Compound & Space group & Case & Functional & Remark & Result & experimental value \\
\hline
Sc$_2$Ge$_2$Te$_5$ & No. 160 & neutral missing Ge atom (site 2 of 2), 36 atoms/cell & r²SCAN+rVV10 & - & average outward displacement of the defect's nearest neighbors 0.030 angstrom; maximum atomic displacement in the host lattice 0.388 angstrom & - \\
Ga$_2$S$_2$Se & No. 109 & Al replacing Ga, 1 of 12 replaced & GGA-PBEsol & - & ΔE$_{sub}$ -0.82 eV & - \\
Mo$_2$W$_2$Ta & No. 166 & Hf replacing W, 1 of 14 replaced & r²SCAN & - & unit cell dimension a 4.521 angstrom; lattice parameter c 13.77 angstrom; average distance from the dopant site to its 8 nearest neighbors 2.802 angstrom; atomic volume change ΔΩ/Ω$_0$ 0.662 % & - \\
Bi$_2$PdLa & No. 129 & (100) facet, 9.3 Å thick film & BLYP & - & density of states N(E) averaged over approximately E$_F$ ± 0.2 eV 0.624 states/eV per atom & - \\
Ni$_3$Pt$_2$Co & No. 164 & (10$\bar{1}$0) facet, 6.8 Å thick film & HSE06 & doubtful: the run may have ended in a false, metastable or unconverged electronic or spin state & magnetic moment per atom 0.97 μB/atom & - \\
zinc-blende ZnS & - & - & optB88-vdW & - & calculated bandgap 1.91 eV & band gap 3.54 eV (β, 300 K) \\
Sc$_4$C$_3$ & No. 220 & - & TASK & - & onset energy of strong light absorption (abs. coeff. 10/μm) 1.638 eV; optical reflectance for 589 nm light 41.30 %; refractive index at 589 nm 4.335; extinction coefficient κ (λ = 589 nm) 1.038; refractive index at 193 nm 2.205; extinction coefficient κ (λ = 193 nm) 1.547 & - \\
Al$_3$V$_2$ & No. 213 & (110) facet, 9.4 Å thick film & r²SCAN+rVV10 & - & work function 4.33 eV & - \\
AuPd$_4$Sc & No. 65 & - & r²SCAN & - & V/N 15.9 Å³ per atom & - \\
Al$_2$Rh & No. 139 & - & r²SCAN & - & unit cell dimension a 3.174 angstrom; lattice parameter c 8.303 angstrom; mass per unit volume 6.229 g/cm3; average nearest-neighbor distance 2.607 angstrom; average distance d$_{avg}$ from Rh to the 14 nearest atoms 2.800 angstrom & - \\
TiZnBi & I4/mmm & (001) surface, 13.7 Å film & PET-OMat-S (machine-learned potential) & - & surface energy σ 0.24 J m⁻² & - \\
GaCoMo & No. 216 & (110) facet, 5.9 Å thick film & HISS & doubtful: it includes the strain energy of another functional's geometry & surface energy σ 2.93 J m⁻² & - \\
WSi$_4$C$_5$ & No. 160 & Nb replacing W, 1 of 4 replaced & r²SCAN & - & unit cell dimension a 3.101 angstrom; lattice parameter c 39.43 angstrom; average distance from the dopant site to its 4 nearest neighbors 2.145 angstrom; atomic volume change ΔΩ/Ω$_0$ 0.661 % & - \\
AlZrMg$_{14}$ & No. 38 & Au replacing Mg (site 5 of 7), 1 of 28 replaced & GGA-PBEsol & - & ΔE$_{sub}$ -1.17 eV & - \\
Pd$_{12}$W & No. 204 & - & PET-MAD-S 1.6 (machine-learned potential) & - & polycrystalline longitudinal elastic wave velocity v$_l$ 4.551 km s⁻¹; aggregate shear-wave velocity V$_S$ 2.229 km s⁻¹; θ$_D$ from elastic constants 298.2 K & - \\
GaAl$_3$Mg$_2$Te$_8$ & No. 5 & - & GGA-PBEsol & - & m$_e$* 0.38 m_e & - \\
In$_2$AgNi$_3$ & No. 187 & neutral Ag-on-Ni antisite defect, 36 atoms/cell & HISS & - & density of states N(E) averaged over approximately E$_F$ ± 0.4 eV 0.360 states/eV per atom & - \\
Rh3Pt & I4/mmm & - & BEEF-vdW & - & density of states N(E) averaged over approximately E$_F$ ± 0.2 eV 1.551 states/eV per atom; average electron speed at the Fermi level 4.078 10⁵ m/s & - \\
SnCd$_4$S$_3$Te$_2$ & No. 160 & (11$\bar{2}$0) facet, 4.1 Å thick film & HSE06 & doubtful: this k-mesh is coarse for a metal & valence band maximum below the vacuum level 5.88 eV & - \\
TiZr$_2$Se$_6$ & No. 162 & - & HSE06+D3 & - & calculated bandgap 0.68 eV & - \\
TaScBa$_2$O$_6$ & No. 38 & neutral Sc-on-Ba antisite defect, 30 atoms/cell & r²SCAN & - & calculated largest energy gap near the Fermi level 2.612 eV; calculated gap between the highest occupied and lowest unoccupied levels 0.000 eV & undoped TaScBa2O6 (Fm-3m): band gap 4.66 eV (powder, diffuse reflectance) \\
Y6BiP2Te3 & P-1 & neutral Y vacancy (next to 1 Bi, 2 P and 3 Te), 36-atom cell, from the pure elements & r²SCAN & - & E$_{form}$ 2.58 eV & - \\
TiHf$_3$Se$_8$ & No. 164 & neutral missing Se atom (site 3 of 4), 36-atom host supercell, chemical potentials taken from the elemental phases & r²SCAN+D3(BJ)+SOC & doubtful: it includes the strain energy of another functional's geometry & E$_{form}$ 2.22 eV & - \\
In$_7$AsSb$_6$ & No. 119 & Hg replacing In (site 2 of 4), 1 of 14 replaced & GGA-PBEsol & - & ΔE$_{sub}$ 0.62 eV & - \\